With PBEsol, we obtain for La6As2PSb3 (space group C2/m) a length of lattice vector a of 7.635 Å, a length of lattice vector b of 13.22 Å, a unit-cell parameter c of 7.707 Å, a ρ of 6.238 g/cm^3, an average nearest-neighbor distance ⟨dNN⟩ of 3.078 Å and a ∠(a, c) of the conventional cell of 109.3 deg. With r²SCAN, we obtain for Ga2AlAs3 (space group P3m1, No. 156) (+3.6% biaxial strain in the (0001) plane, other dimensions held) a lowest Γ-point phonon frequency excluding acoustic modes (imaginary reported as negative) of 40.88 cm⁻¹. Calculations on MgHgSn2P4 (space group I-4, No. 82) (-0.8% uniaxial strain along [001]) with r²SCAN yield a calculated lowest direct bandgap of 0.939 eV. Calculations on Te2O3F2 (space group P-1) (-1% biaxial strain in the (001) plane) with rev-vdW-DF2 yield a calculated Eg of 3.39 eV. With LDA+SOC, we obtain for ZnIr2Sn2 (space group P-3m1, No. 164) a DOS within ~0.2 eV of EF of 0.443 states/eV per atom. With r²SCAN, we obtain for D1a WNi4 (-2% uniaxial strain along [100]) a lowest Γ-point phonon frequency excluding acoustic modes (imaginary reported as negative) of 180.0 cm⁻¹. Calculations on hexagonal close-packed titanium with PBEsol yield a calculated Eg of 0.00 eV. Experimentally, it has a band gap of 0 eV (a metal, no gap). With PBEsol, we obtain for K2MgTe2 (space group Ibam) a lowest Γ-point phonon frequency excluding acoustic modes (imaginary reported as negative) of 43.59 cm⁻¹, an orientationally averaged electronic relative permittivity εr,∞ of 4.377 and a long-wavelength index of refraction (isotropic average) of 2.092.